Computed values

r2SCAN meta-GGA run on Hf₅S (C2/m) finished: density = 12.17 g/cm³, mean distance to the nearest neighbour = 2.801 Å, lattice constant a = 10.84 Å, lattice constant b = 3.218 Å, lattice constant c = 7.632 Å, β of the conventional cell = 108.7 °
AK13 run on AuGaS2 (R-3m) finished: mean electronic relative permittivity = 7.016, long-wavelength refractive index (mean over directions) = 2.649
r2SCAN meta-GGA run on FePtNi (I4mm), +2.4% biaxial strain in the (110) plane, other dimensions held finished: magnetic moment = 1.42 μB per atom
PET-MAD-S 1.6 (machine-learned potential) run on Hf3LiAl2 (P4/mmm) finished: shear modulus (Hill average) = 45.71 GPa, Young's modulus (Hill average) = 119.5 GPa, elastic constant C11 = 166.2 GPa, elastic constant C12 = 60.42 GPa, elastic constant C13 = 84.56 GPa, elastic constant C33 = 136.5 GPa
SOGGA run on magnesium telluride (F4̄3m) finished: volume = 33.2 Å³ per atom; vs experiment: MgTe (P63mc): volume 32.42 Å³/atom (diffraction)
r2SCAN meta-GGA run on Be₂OTe (Cmmm) finished: volume = 14.4 Å³ per atom
HISS run on B₂GaP₂Sb (P3m1) finished: transverse speed of sound in a polycrystal = 4.544 km/s, elastic Debye temperature = 587.8 K
r2SCAN+SOC run on SrZn3Al4 (P4/mmm) finished: formation energy = -0.21 eV per atom
DFT (PBEsol) run on SSe₂Sn₅Te₂ (R3m) finished: lowest optical phonon at the zone centre (negative if imaginary) = 16.66 cm⁻¹
DFT (PBEsol) run on AuBaGe₂Zn (I4mm) finished: theoretical band gap = 0.00 eV
PET-MAD-S 1.6 (machine-learned potential) run on ZrTaSn (P4/nmm) finished: lowest optical phonon at the zone centre (negative if imaginary) = 70.98 cm⁻¹
DFT (PBEsol) run on La4Y4Bi3Sb (I4mm) finished: volume = 31.1 Å³ per atom
DFT (PBEsol) run on tetragonal strontium acetylide, -2.4% biaxial strain in the (110) plane (remark: without LO-TO splitting) finished: highest zone-center phonon = 1888 cm⁻¹; vs experiment: unstrained SrC2 (I4/mmm): highest zone-centre phonon 1847 cm⁻¹ (powder, Raman)
r2SCAN meta-GGA run on AlSb (F-43m) finished: volume = 29.6 Å³ per atom; vs experiment: volume 28.86 Å³/atom (diffraction)
r2SCAN meta-GGA run on tetragonal rutile tin(IV) oxide finished: elastic constant C44 = 99.02 GPa, Poisson's ratio (Hill average) = 0.296, longitudinal speed of sound in a polycrystal = 7.019 km/s, transverse speed of sound in a polycrystal = 3.779 km/s, elastic Debye temperature = 546.4 K; vs experiment: C44 103.1 GPa (cassiterite (rutile structure), 298 K), Poisson's ratio 0.29 (single crystal, Voigt-Reuss-Hill average of ultrasonic elastic constants), longitudinal speed of sound 7.046 km/s (single crystal, Voigt-Reuss-Hill average of ultrasonic elastic constants), transverse speed of sound 3.809 km/s (single crystal, Voigt-Reuss-Hill average of ultrasonic elastic constants), Debye temperature 563 K (rutile)
r2SCAN meta-GGA run on Cs₂S₄SnTh (P2/m) finished: formation energy = -1.58 eV per atom
DFT (PBEsol) run on HfMoN₄Ti₂ (Pmm2) finished: volume = 9.9 Å³ per atom
HSE06 hybrid DFT run on AgAu₂Zn (P4/mmm) finished: formation energy = -0.17 eV per atom
r2SCAN meta-GGA run on B3 beryllium monosulfide, -1% biaxial strain in the (111) plane finished: volume = 14.2 Å³ per atom
WC run on InS₂Y (R3̄m) finished: bulk modulus = 52 GPa
DFT (PBEsol) run on BiGaO₂S (P4mm) finished: bulk modulus = 106 GPa
r2SCAN+SOC run on CdCuY (I4mm) finished: theoretical band gap = 0.00 eV
PET-OMat-S (machine-learned potential) run on HfN₂SeZr (C2/m) finished: transverse speed of sound in a polycrystal = 3.166 km/s, elastic Debye temperature = 422.3 K
PET-OMat-S (machine-learned potential) run on TiRh2Ge2 (I4/mmm) finished: shear modulus (Hill average) = 26.83 GPa, Young's modulus (Hill average) = 75.91 GPa, elastic constant C11 = 183.9 GPa, elastic constant C12 = 122.0 GPa, elastic constant C13 = 119.0 GPa, elastic constant C33 = 256.3 GPa